DFT results

| formula | space group | case | observed | method | result |
|---|---|---|---|---|---|
| scheelite-type PbWO4(001) surface | - | 8.9 Å slab | - | PBE | ionization energy 6.81 eV |
| YMnAs2(100) surface | P4/nmm | 3.9 Å slab | - | PBE | workfunction 4.06 eV |
| TaNbV4N6 | Amm2 | - | - | PBEsol | average volume per atom 9.1 Å³ per atom |
| 15R-SiC | R3m | V_C (q = 0) defect (site 5 of 5), 70-atom host supercell | undoped SiC (15R, R3m): band gap = 3.0 eV (indirect) | PBEsol | calculated largest energy gap near the Fermi level 1.479 eV; calculated energy of the lowest unoccupied state relative to the highest occupied state 0.000 eV |
| ordered Ta0.5Nb0.5Ru | P4/mmm | - | - | PET-MAD-S 1.6 (machine-learned potential) | Voigt–Reuss–Hill shear modulus 49.50 GPa; Young's modulus (Voigt–Reuss–Hill average) 136.9 GPa; elastic constant C11 318.0 GPa; elastic constant C12 125.3 GPa; elastic constant C13 150.6 GPa; elastic constant C33 262.3 GPa |
| fcc Rh(001) surface | - | 9.6 Å slab | - | PBE | surface energy σ 2.37 J/m^2 |
| CdSnO3(001) surface | C2/m | 14.1 Å slab | bulk CdSnO3 (Pnma): band gap = 3.0 eV (powder) | PBEsol | calculated E_g 0.89 eV |
| ordered Ga0.25In0.75As | R3m | - | - | MACE-MPA-0 (machine-learned potential) | average volume per atom 28.3 Å³ per atom |
| rutile GeO2(100) surface | - | 6.7 Å slab | - | revPBE | electron affinity 6.04 eV |
| BiSbTe3 | R3m | two-dimensional (2D) nanosheet, 1-layer | - | PBE+rVV10L | electron affinity 4.31 eV |
| Y2ScAlN4 | R-3m | Si substituting for N (next to 3 Al and 3 Y), 1 in 16 | - | MACE-MPA-0 (machine-learned potential) | substitution energy 3.17 eV |
| MoGe | P213 | (001) surface, 10.0 Å film | - | PBE | surface energy σ 1.69 J/m^2 |
| RuO2 | P42/mnm | - | formation enthalpy = -72.8 kcal/mol (298 K) | LAK | heat of formation -1.36 eV/atom |
| SnPtSe4 | Imma | - | - | PET-OMat-S (machine-learned potential) | Voigt–Reuss–Hill shear modulus 24.23 GPa; Young's modulus (Voigt–Reuss–Hill average) 59.03 GPa; Hill-averaged Poisson ratio 0.218; polycrystalline longitudinal elastic wave velocity v_l 3.193 km/s; v_t (polycrystal) 1.918 km/s; Debye temperature derived from elastic moduli 212.0 K |
| Ta2Nb2C3 | R3m | - | - | PBEsol | lattice parameter a 3.110 Å; length of lattice vector c 30.52 Å; ρ 11.38 g/cm³; mean nearest-neighbour (NN) spacing 2.184 Å; minimum distance between any two atoms 2.137 Å |
| α-LaC2 | - | Ba_La defect, substituted fraction x = 1/8 | - | MACE-MPA-0 (machine-learned potential) | substitution energy 1.40 eV |
| RbFe2As2 | I4/mmm | (101) surface, 7.2 Å film | - | PBEsol | D(E) averaged from about 0.2 eV below to about 0.2 eV above E_F 0.793 states/eV per atom; spin polarization ratio near the Fermi energy -53.80 %; maximum local spin moment 2.128 Bohr magnetons |
| PbCdSSe(11-20) surface | R3m | 6.1 Å slab | - | optB86b-vdW | electron affinity 3.28 eV |
| ZrNbN2 | P-3m1 | neutral N vacancy (next to 6 Zr), 32-atom cell, from the pure elements | - | PET-MAD-S 1.6 (machine-learned potential) | defect formation energy 3.69 eV |
| ThCr2Si2-type BaRu2As2 | - | P_As defect, substituted fraction x = 1/10 | - | r²SCAN | D(E) averaged from about 0.4 eV below to about 0.4 eV above E_F 0.369 states/eV per atom |
| CeLaTe6 | Amm2 | two-dimensional (2D) nanosheet, 1-layer | - | PBE+D3(BJ) | maximum local spin moment 0.547 Bohr magnetons |
| Sc2Al2SiO8 | C2/m | - | - | PBEsol | average distance d_avg from Al to the 6 nearest atoms 1.934 Å |
| Sb2S3 | Pnma | two-dimensional (2D) nanosheet, 2L | - | r²SCAN+D3(BJ) | ionization energy 5.51 eV |
| Ta3CN2 | Imm2 | (010) surface, 13.5 Å film | - | PBEsol | workfunction 4.69 eV |